DFT results

crystal  symmetry  functional  remark  result  experiment
Sb2S  P-3m1  vdW-DF-cx  -  volume 26.4 Å³ per atom  -
NbV$_3$O$_8$  P2/m  r2SCAN+U  the magnetic order is undecided  net magnetic moment 0.33 μB per atom  -
CdGa$_4$Sb$_4$Se  Pmn2$_1$  r2SCAN+rVV10  -  volume 28.4 Å³ per atom  -
Mn$_2$TiO$_6$  P$\bar{3}$1m  r2SCAN+U  -  largest atomic moment 2.53 μB; magnetisation 0.00 T; lead of parallel spins over the best other order -6 meV per magnetic atom  -
CeAg8Te6  R-3, #148  r2SCAN+rVV10  -  bulk modulus 36 GPa  -
kusachiite (bismuth cuprate)  -  PBEsol+DMFT at 600 K, paramagnetic  -  instantaneous local moment by DMFT 0.936 μB; lasting local moment by DMFT 0.83 μB  -
PaUC$_2$  R$\bar{3}$m  DFT (r2SCAN)  -  density 12.88 g/cm³; energy above competing phases 6 meV/atom; cohesive energy 7.18 eV/atom; states at Fermi level 0.80 per eV per atom  -
Fe$_3$Co$_3$Ga$_2$  Pmmm  DFT (r2SCAN)  -  density 8.55 g/cm³; energy above competing phases 61 meV/atom; cohesive energy 4.39 eV/atom; states at Fermi level 0.36 per eV per atom  -
SrAg$_{10}$Al$_2$  P4/nmm  DFT (r2SCAN)  -  calculated band gap 0.00 eV  -
NaFe$_4$B$_4$  P4$_2$/n  r2SCAN with spin-orbit coupling in second variation  -  orbital moment of the most magnetic atom in r2SCAN 0.030 μB  -
RbGeI3  Pm-3m  DFT (r2SCAN)  -  net magnetic moment 0.00 μB per atom  -
Hg$_4$SeS$_3$  Pmn2$_1$  r2SCAN+rVV10  -  shear modulus 13 GPa; Young's modulus 35.4 GPa  -
Zn$_2$PBr  I$\bar{4}$2d  hybrid DFT (HSE06)  -  calculated band gap 2.84 eV  -
MgCoNi  Amm2  DFT (r2SCAN)  -  bulk modulus 128 GPa  -
strontium yttrium tantalate (Sr$_2$YTaO$_6$)  I4/m  derived from the RPA on formation and cohesion (on r2SCAN's orbitals)  -  formation energy per O atom by the RPA -5.77 eV  -
In$_2$GeS  I$\bar{4}$2d  hybrid DFT (HSE06)  -  Young's modulus in HSE06 62 GPa; shear modulus in HSE06 24 GPa; bulk modulus 51.3 GPa  -
ThAlSi$_2$(10$\bar{1}$1)  P$\bar{3}$m1  DFT (r2SCAN)  -  surface energy 0.91 J/m²  -
hexagonal antiperovskite Ba$_3$SbN  -  the RPA on the bulk modulus (on r2SCAN's orbitals)  -  bulk modulus by the RPA 31 GPa  -
Ba$_3$Ca$_2$Si$_2$N$_6$(11$\bar{1}$)  C2/c  DFT (r2SCAN)  -  ionization potential 1.94 eV  -
HfTi$_3$N  Pm$\bar{3}$m  the RPA on formation and cohesion (on r2SCAN's orbitals)  from hcp Ti  formation energy by the RPA -0.678 eV per atom  -
Cu2ZrIn  Fm-3m  DFT (r2SCAN)  -  volume 16.3 Å³ per atom  volume 16.15 Å³/atom (diffraction)
Co$_5$O$_8$  F$\bar{4}$3m  DFT (r2SCAN)  -  density 5.58 g/cm³; energy above competing phases 59 meV/atom; cohesive energy 4.78 eV/atom; states at Fermi level 0.75 per eV per atom  -
MgNb$_2$B$_6$  P6/mmm  DFT (r2SCAN)  -  shear modulus 186 GPa; Young's modulus 437 GPa  -
Sc2(CN2)3  R-3c  DFT (r2SCAN)  -  net magnetic moment 0.00 μB per atom  -
Sc$_3$Ga$_5$O$_{12}$  Ia$\bar{3}$d  DFT (r2SCAN)  -  formation energy -2.70 eV per atom  -
HfNb5C6  C2/m  DFT (r2SCAN)  -  bulk modulus 301 GPa  -
CrB-type ThPt  -  DFT (PBEsol)  -  volume 23.9 Å³ per atom  -
K$_2$VO$_3$  Cmcm  r2SCAN+DMFT on the frontier bands at 600 K  -  instantaneous local moment along one axis by DMFT on the frontier bands 1 μB  -
In$_2$As$_2$Te$_5$  P$\bar{3}$m1  the RPA on formation and cohesion (on r2SCAN's orbitals)  -  cohesive energy by the RPA 2.51 eV per atom  -
Fe$_3$GaAl$_2$  Pmmm  DFT (r2SCAN)  -  shear modulus 83 GPa; Young's modulus 207 GPa  -
LiGaSi(331)  F$\bar{4}$3m  DFT (r2SCAN)  may be polar  surface energy 1.02 J/m²  -
Cd$_2$Si$_2$SbP$_3$  C2  DFT (r2SCAN)  -  formation energy -0.18 eV per atom  -